Simulation summary

| Crystal | Space group | System | observed | Functional | Remark | Result |
|---|---|---|---|---|---|---|
| β-Ge3N4 | P63/m, no. 176 | - | - | PBEsol+D3(BJ) | - | calculated Eg (direct) 1.809 eV |
| Ga3As2P | I-4m2, no. 119 | (100)-oriented surface, 4.0 Å thick film | - | PET-OMAD-S (machine-learned potential) | - | E_surf 0.60 J m-2 |
| TiWRuCu | P4mm, no. 99 | - | - | AM05 | - | electronic density of states near the Fermi level (within about 0.2 eV) 0.691 states/eV per atom; average band velocity magnitude at EF 3.299 10⁵ m/s |
| ZrNbC2 | R-3m | (11-20) surface, 4.9 Å film | - | PET-MAD-S 1.6 (machine-learned potential) | - | E_surf 3.52 J m-2 |
| ZrTi2 | P-6m2, no. 187 | (11-20)-oriented surface, 9.4 Å thick film | - | DFT (LDA) | - | electron work function 4.38 eV |
| 3R-WS2 | - | two-dimensional structure, 1-layer slab | - | PBEsol+D3(BJ)-ATM+SOC | - | hole effective mass (harmonic mean over directions) 0.355 m0 |
| MnBiSbTe4 | - | two-dimensional structure | - | DFT (PBEsol) | - | valence band maximum below the vacuum level 4.45 eV |
| BPS4 | I222, no. 23 | (001) biaxial strain, ε∥ = +2.4% | BPS4 (I222): a = 5.25, b = 5.6, c = 9.04 Å (diffraction, on the paper's own axes) | rev-vdW-DF2 | doubtful | c-axis lattice parameter 8.466 Å |
| LaIn3 | Pm-3m, no. 221 | (111)-oriented surface, 11.1 Å thick film | - | PBE+D3(BJ) | - | electronic density of states near the Fermi level (within about 0.2 eV) 0.628 states/eV per atom |
| 2H-NbS2 | P63/mmc, no. 194 | two-dimensional structure, 5-layer slab | - | PBE+D3(BJ) | - | cleavage energy 0.55 J m-2 |
| cassiterite (SnO2) | - | (100)-oriented surface, 9.5 Å thick film | - | revPBE | doubtful: it includes the strain energy of another functional's geometry | E_surf 0.91 J m-2 |
| InAs | - | - | - | CHGNet 0.3.0 (machine-learned potential) | - | highest phonon frequency at q = 0 for the cell used in the calculation 162.3 cm-1 |
| La2YLuO6 | P3m1, no. 156 | neutral O monovacancy (next to 3 La and 1 Y), simulation box of 30 atoms | - | DFT (PBEsol) | - | avg. 1NN radial relaxation around the defect (+ outward, − inward) 0.004 Å; maximum atomic displacement in the host lattice 0.106 Å |
| ScAl3O6 | Cm, no. 8 | neutral O monovacancy (next to 2 Al and 1 Sc), 30-atom cell, chemical potentials of the pure elements | - | WC | doubtful: it includes the strain energy of another functional's geometry | energy of formation 6.57 eV |
| Mg2PtSi | P63/mmc, no. 194 | Fe dopant on a Pt site, 1 in every 8 substituted | - | DFT (LDA) | doubtful | substitution energy E_sub 1.30 eV |
| Cd2SiO4 | Pbam, no. 55 | (010)-oriented surface, 4.9 Å thick film | - | HSE06+D4 | - | CBM depth below vacuum 3.87 eV |
| Ga2AlBAs4 | P3m1 | (11-20) surface, 7.7 Å film | - | PET-MAD-S 1.6 (machine-learned potential) | - | E_surf 0.51 J m-2 |
| CoTe2 | Pnnm, no. 58 | neutral C interstitial defect, simulation box of 24 atoms | - | DFT (PBE) | - | electronic density of states near the Fermi level (within about 0.4 eV) 0.686 states/eV per atom |
| Ru3Ga | I4/mmm, no. 139 | (100)-oriented surface, 3.7 Å thick film | - | DFT (PBEsol) | - | electronic density of states near the Fermi level (within about 0.2 eV) 0.852 states/eV per atom |
| Hf2NbMo3N6 | P-62m, no. 189 | - | - | revPBE | doubtful: it includes the strain energy of another functional's geometry | formation energy per atom -0.71 eV atom⁻¹ |
| HfSSe | P2/m, no. 10 | two-dimensional structure, 1-layer slab | - | optB88-vdW | - | cleavage energy 0.41 J m-2 |
| ordered In0.5Al0.5N | Pmc21, no. 26 | (010)-oriented surface, 5.8 Å thick film | In0.5Al0.5N (alloy, wurtzite, P63mc): optical gap = 2.56 eV (film, sputtered on sapphire, degenerate n-type 10^20-10^21 cm-3, Burstein-Moss shifted) | HSE06@PBE | - | calculated Eg (direct) 2.508 eV |
| Zr3MoC4 | R-3m, no. 166 | B dopant on a C site (next to 3 Mo and 3 Zr), 25% B doping | - | rev-vdW-DF2 | - | electronic density of states near the Fermi level (within about 0.4 eV) 0.265 states/eV per atom |
| ordered Zr0.5Ti0.5O2 | Pmma, no. 51 | (100)-oriented surface, 3.9 Å thick film | bulk Zr0.5Ti0.5O2 (alloy, Pbcn): band gap = 3.65 eV (diffuse reflectance at room temperature) | hybrid DFT (HSE06) | - | calculated bandgap 4.55 eV |
| Hf3ZrSe5Te3 | Pm, no. 6 | neutral Zr on the Hf site (site 3 of 3), 24-atom cell, chemical potentials of the pure elements | - | PBE+D3(BJ) | - | energy of formation -0.12 eV |
| CdHgZnS3 | P3m1, no. 156 | - | - | DFT (PBEsol) | - | unit-cell parameter a 4.009 Å; c-axis lattice parameter 9.950 Å; mass density 5.689 g/cm3; mean NN distance 2.426 Å; shortest interatomic distance d_min 2.313 Å |
| hexagonal Na3Bi | P63/mmc, no. 194 | - | a = 5.448 Å (X-ray diffraction), density = 3.7 g/cm³ (hexagonal, calculated density) | DFT (PBEsol) | - | unit-cell parameter a 5.407 Å; c-axis lattice parameter 9.622 Å; mass density 3.789 g/cm3; mean NN distance 3.161 Å; shortest interatomic distance d_min 3.122 Å |
| Mg4GeSiO8 | P3m1 | - | - | HSE03 | - | calculated largest gap near EF 5.625 eV; calculated energy of the lowest unoccupied state relative to the highest occupied state 5.625 eV |
| ordered Co2Si0.5Ge0.5 | P21/m, no. 11 | (010)-oriented surface, 7.4 Å thick film | - | DFT (LDA) | - | net magnetic moment μ 0.48 Bohr magnetons per atom |
| Ga3AlAsP2Sb | Aem2, no. 39 | Be dopant on an Al site, 1 in every 4 substituted | - | r2SCAN+SOC | doubtful: it includes the strain energy of another functional's geometry | substitution energy E_sub 0.92 eV |
| β-LiPb | Pm-3m, no. 221 | (110)-oriented surface, 9.9 Å thick film | - | DFT (PBE) | - | electronic density of states near the Fermi level (within about 0.2 eV) 0.504 states/eV per atom |
| ordered Cd0.5Zn0.5Te | P3m1, no. 156 | - | - | PW91 | - | calculated bandgap 0.60 eV |